- ZrTeClI (space group R3m): rVV10 enthalpy of formation -0.99 eV atom⁻¹
- RbIrAsO6 (space group P312): vdW-DF-C09 (remark: doubtful: it includes the strain energy of another functional's geometry) enthalpy of formation -1.27 eV atom⁻¹
- CuTePSe (space group R3m, no. 160): RPA@r²SCAN enthalpy of formation 0.08 eV atom⁻¹
- Bi2OS2 (space group P4/nmm, no. 129): DFT-r2SCAN (remark: doubtful: it includes the strain energy of another functional's geometry) enthalpy of formation -0.76 eV atom⁻¹
- In2CuAg2 (space group I4mm, no. 107): DFT-HSE06 enthalpy of formation 0.03 eV atom⁻¹
- MnNa2S2 (space group Ibam, no. 72): optB88-vdW (remark: not the ground state; doubtful: it includes the strain energy of another functional's geometry) enthalpy of formation -1.02 eV atom⁻¹
- HfCrCN (space group R3m, no. 160): DFT-PBEsol (remark: not the ground state) enthalpy of formation -0.84 eV atom⁻¹
- Al5N2P2Bi (space group I-4m2): DFT-HSE06 (remark: doubtful: it includes the strain energy of another functional's geometry) enthalpy of formation -0.52 eV atom⁻¹
- Bi2ScSe4 (space group R-3m, no. 166): rVV10 enthalpy of formation -0.71 eV atom⁻¹
- SnZrSe2Te2 (space group P2/m, no. 10): rVV10 enthalpy of formation -0.61 eV atom⁻¹
- strontium scandate (space group C2/m, no. 12): vdW-DF2 (remark: doubtful: it includes the strain energy of another functional's geometry) enthalpy of formation -3.54 eV atom⁻¹
- Al3Zn3Hf2 (space group Pmmm, no. 47): DFT-PBEsol enthalpy of formation -0.38 eV atom⁻¹; vs experiment: Al3Zn3Hf2 (alloy, Pm-3m): formation enthalpy -360.8 kJ/mol, or -0.4674 eV/atom (300 K, direct drop calorimetry)